DFT (r2SCAN) predicts that Y2Ni6Ga (C2/m) has a reflectance at 450 nm of 52 %, a reflectance at 550 nm of 54 %, a reflectance at 633 nm of 58 % and a reflectance at 650 nm of 59 %.
DFT (r2SCAN) predicts that calcium thiogallate (Cccm) has an electron density-of-states effective mass of 0.60 m_0, an effective density of states for electrons at T = 300 K of 1.2e+19 per cm³, an energy separation between the two lowest conduction bands of 0.69 eV, an effective mass of holes of 0.85 m_0, a density-of-states mass md* for holes of 1.9 m_0 and a VB effective density of states at 300 K of 6.5e+19 per cm³.
DFT (r2SCAN) predicts that the 99Ru Mössbauer effect in BaRu2Ga2C (P4/mmm) has a chemical isomer shift of Ru relative to ruthenium metal of -0.39 mm/s, a quadrupole coupling eQV_zz at the Ru site of -0.27 mm/s, a principal component of the electric field gradient at the ruthenium site of -3.51 ×10²¹ V/m² and an asymmetry parameter of the electric field gradient at Ru of 0.71.
DFT (r2SCAN) predicts that Sc2AgAu2Zn3 (P-4m2) has a density of 9.65 g/cm3.
DFT (r2SCAN) gives CaGaO(BO3) (Ccc2) a pressure coefficient of the band gap dE_g/dP of 37.1 meV/GPa, a computed band gap volume deformation potential of -3.25 eV, a computed V(∂Eg^dir/∂V) of -5.18 eV and a bulk modulus of 87.6 GPa.
r2SCAN+rVV10 gives Ba4Bi2As (C2/m) a mean Bader effective charge QB of Ba of 1.23 e, a mean Bader effective charge QB of Bi of -1.56 e and a mean Bader effective charge QB of As of -1.80 e.
r2SCAN+rVV10 gives Ba3NbP3O (Pnma) a principal component of the electric field gradient at the niobium site of -5.66 ×10²¹ V/m², an asymmetry parameter of the electric field gradient at Nb of 0.03, an abs(CQ) for Nb of 43.8 MHz, a highest pure quadrupole resonance frequency of niobium of 7.30 MHz, a principal component of the electric field gradient at the oxygen site of -0.51 ×10²¹ V/m² and an asymmetry parameter of the electric field gradient at O of 0.57.
DFT (r2SCAN) predicts that nickel disilicide (Cmce) has a mean atomic volume of 12.6 Å3/atom. In the lab, NiSi2 (Fm-3m) shows a volume of 13.17 Å³/atom (diffraction).